First-principles data

When perovskite-type CeRh3B is calculated with SevenNet-l3i5 (machine-learned potential), the volume is 15.3 Å³ per atom. In the lab, CeRh3B (Pm-3m) shows a volume of 14.56 Å³/atom (diffraction).
We ran HSE06+D3 on Xe [Fm-3m, cubic] (pressurized to 2 GPa) and found that its volume is 49.0 Å³ per atom.
When Pd3Ni13 [P-6m2, hexagonal] (pressurized to 2.5 GPa) is calculated with DFT (PBEsol), the volume is 11.1 Å³ per atom.
When LaIrSbO6 [P-31c] is calculated with DFT (PBEsol), the volume is 13.9 Å³ per atom.
When ZrNbMo2N4 [P-3m1, trigonal] is calculated with DFT (PBEsol), the volume is 10.4 Å³ per atom.
When SiCl3 [R-3, rhombohedral] (-1.6% equibiaxial strain in (0001)) is calculated with rev-vdW-DF2, the volume is 27.6 Å³ per atom.
We ran hybrid DFT (HSE06) on VCrIr6 [P4/mmm] and found that its volume is 13.7 Å³ per atom.
We ran PET-OMAD-S (machine-learned potential) on Mo6Al7 [R-3m, rhombohedral] (-2% uniaxial deformation along [0001]) and found that its volume is 14.4 Å³ per atom.
We ran r2SCAN+D3(BJ) on Sr9Cd4Bi9 [Pbam] (+1% biaxial strain in the (010) plane) and found that its volume is 34.8 Å³ per atom.
We ran rev-vdW-DF2 on Hf2ReS5Te [Cm] and found that its volume is 21.1 Å³ per atom.
When InGa6P3As4 [R3m, rhombohedral] (+3% equibiaxial strain in (0001)) is calculated with GFN1-xTB (tight binding), the volume is 24.5 Å³ per atom.
We ran SevenNet-l3i5 (machine-learned potential) on BeCd5Se6 [P3m1, trigonal] and found that its volume is 28.0 Å³ per atom.
When ZrTi5AlAs2 [Amm2, orthorhombic] is calculated with PET-OMAD-S (machine-learned potential), the volume is 16.8 Å³ per atom.
When MgZnGaAl2 [I4mm, tetragonal] is calculated with DFT (PBEsol), the volume is 17.9 Å³ per atom.
We ran MACE-MPA-0 (machine-learned potential) on Fe5Zn [Cmmm] and found that its volume is 12.1 Å³ per atom.
When LaInCu2Te4 [P2/m, monoclinic] is calculated with DFT (r2SCAN), the volume is 29.8 Å³ per atom.
We ran DFT (r2SCAN) on BaCu2Ge [P63/mmc, hexagonal] and found that its volume is 22.0 Å³ per atom.
We ran DFT (PBEsol) on RuCoNiAl3 [P-3m1, trigonal] (P-3m1 configuration, 100% heteroatomic pairs) and found that its volume is 12.1 Å³ per atom.
When Ru2Ir9Co [P4/mmm, tetragonal] (-0.5% equibiaxial strain in (100)) is calculated with SevenNet-l3i5 (machine-learned potential), the volume is 14.1 Å³ per atom.
When InBPAs [R3m, rhombohedral] is calculated with DFT (r2SCAN), the volume is 18.6 Å³ per atom.
When CH3N3O2Se [P-1, triclinic] is calculated with r2SCAN+D3(BJ), the volume is 11.6 Å³ per atom.
When NaScW2O8 [P-3m1, trigonal] is calculated with PET-OMAD-S (machine-learned potential), the volume is 15.8 Å³ per atom.
We ran r2SCAN+rVV10 on Ta3CuAu2Zn6 [Cmmm] and found that its volume is 15.0 Å³ per atom.
When Cu2In3Sb2 [C2/m, monoclinic] is calculated with DFT (r2SCAN), the volume is 22.3 Å³ per atom.
When IrSbP [P21/c, monoclinic] (+1.6% equibiaxial strain in (001)) is calculated with SevenNet-0 (machine-learned potential), the volume is 19.4 Å³ per atom.
When CsLiZrF6 [P312] (-3% biaxial strain in the (0001) plane) is calculated with PET-MAD-S 1.6 (machine-learned potential), the volume is 17.9 Å³ per atom.
When Ba2IrAu [R3m, rhombohedral] (+2.4% equibiaxial strain in (0001)) is calculated with DFT (r2SCAN), the volume is 40.2 Å³ per atom.
When Ta3Rh [Cmcm, orthorhombic] is calculated with PET-OMat-S (machine-learned potential), the volume is 17.1 Å³ per atom.
We ran DFT (r2SCAN) on CdPbSSe [R3m] and found that its volume is 31.7 Å³ per atom.
When NaMoF6 [Fm-3m, cubic] is calculated with DFT (r2SCAN), the volume is 17.7 Å³ per atom. In the lab, it shows a volume of 17.19 Å³/atom (diffraction).
When CeNbO4 [C2/c, monoclinic] is calculated with DFT (PBEsol), the volume is 12.9 Å³ per atom. Experiment gives CeNbO4 (C2/c) a volume of 13.52 Å³/atom (diffraction).
When RuCo2CuAl4 [I4/mmm] (-0.75% biaxial strain in the (001) plane) is calculated with PET-OMat-S (machine-learned potential), the volume is 12.4 Å³ per atom.